DFT results

Crystal & Space group & System & experiment & Theory & Volume [Å³ per atom] \\
\hline
TiAl3O6 & R3, rhombohedral & - & - & DFT-PBE & 9 \\
CoNi3SiGe3 & Pm, monoclinic & - & - & MACE-MPA-0 (machine-learned potential) & 13 \\
alpha2-Ti3Ga & - & +0.75% strain applied along the [11-20] axis & unstrained Ti3Ga (P63/mmc): volume 16.54 Å³/atom (diffraction) & AM05 & 16 \\
orthorhombic zinc germanium dinitride & - & biaxially strained by +1% in the (001) plane & unstrained ZnGeN2 (Pna21): volume 11.40 Å³/atom (diffraction) & DFT-PBE & 12 \\
FeLa2BiO6 & R-3, rhombohedral & - & - & MACE-MPA-0 (machine-learned potential) & 15 \\
Tl2OsCl3Br3 & Fmm2, orthorhombic & biaxially strained by +1.2% in the (001) plane & - & DFT-PBEsol & 27 \\
Rb2CdHfSe4 & P-6m2, hexagonal & biaxially strained by +0.75% in the (0001) plane & - & DFT-PBE & 36 \\
BaAl2SnO6 & R32, rhombohedral & at 7.5 GPa & - & DFT-PBEsol & 11 \\
w-boron nitride & - & biaxially strained by +1.5% in the (0001) plane & unstrained BN (F-43m): volume 5.91 Å³/atom (diffraction) & non-SCC DFTB (tight binding) & 7 \\
Zr3AlC2 MAX phase & - & - & - & DFT-PBEsol & 16 \\
GeSiO4 & Cc & -0.8% biaxial strain in the (001) plane & - & DFT-PBE & 16 \\
antiperovskite Ca3SnO & - & +1.5% strain applied along the [001] axis & unstrained Ca3SnO (Pm-3m): volume 22.59 Å³/atom (diffraction) & r2SCAN+rVV10 & 23 \\
Y2GeSiO7 & Pm, monoclinic & biaxially strained by +1% in the (001) plane & - & MACE-MPA-0 (machine-learned potential) & 14 \\
MgZn3O4 & Cm & -0.5% uniaxial strain along [001] & - & SevenNet-l3i5 (machine-learned potential) & 12 \\
La2NiS4 & I4/mmm, tetragonal & -1% strain applied along the [001] axis & - & DFT-PBE & 23 \\
ordered WS1.5Te0.5 & P3m1, trigonal & - & - & vdW-DF-C09 & 19 \\
Na5LiSe6 & P-62m, hexagonal & at 3 GPa & - & PET-MAD-S 1.6 (machine-learned potential) & 23 \\
silicon(IV) oxide & C2, monoclinic & - & SiO2 (P3221): volume 12.56 Å³/atom (298 K, diffraction) & PET-OMAD-S (machine-learned potential) & 17 \\
Mg2Cd3O5 & R3m & - & - & DFT-PBE & 15 \\
ZrCoBi & F-43m & -0.5% uniaxial strain along [001] & - & DFT-r2SCAN & 20 \\
Sr2FeTaO6 & P4/mmm, tetragonal & -1.6% strain applied along the [100] axis & unstrained Sr2FeTaO6 (P21/c): volume 12.57 Å³/atom (diffraction) & SevenNet-0 (machine-learned potential) & 13 \\
YCuCoP2 & I-4m2 & -4.5% uniaxial strain along [001] & - & CHGNet 0.3.0 (machine-learned potential) & 14 \\
ordered Hf0.5Zr0.5O2 & I4_1/a, tetragonal & - & - & RPBE & 12 \\
nickelous carbonate & R-3c, rhombohedral & +1% strain applied along the [11-20] axis & unstrained NiCO3 (R-3c): volume 9.05 Å³/atom (diffraction) & DFT-PBEsol & 9 \\
Sn6SSe2Te3 & C2/m & - & - & DFT-PBEsol & 28 \\
ordered MgTe0.5S0.5 & Cm, monoclinic & - & - & DFT-r2SCAN & 28 \\
α-tricadmium tellurate & - & biaxially strained by -1.5% in the (010) plane & - & DFT-PBEsol & 12 \\
In3AlGa2N6 & P31m & +3% uniaxial strain along [0001] & - & DFT-PBEsol & 13 \\
Li6PBi & P-6m2, hexagonal & biaxially strained by -0.75% in the (0001) plane & - & PET-OMAD-S (machine-learned potential) & 17 \\
L11 NiCu & R-3m, rhombohedral & biaxially strained by +1% in the (0001) plane & - & EAM (force field) & 12 \\
TiMoN2 & P-6m2, hexagonal & - & - & PET-OMAD-S (machine-learned potential) & 11 \\
GaAlP2 & Cm & - & - & DFT-PBEsol & 20 \\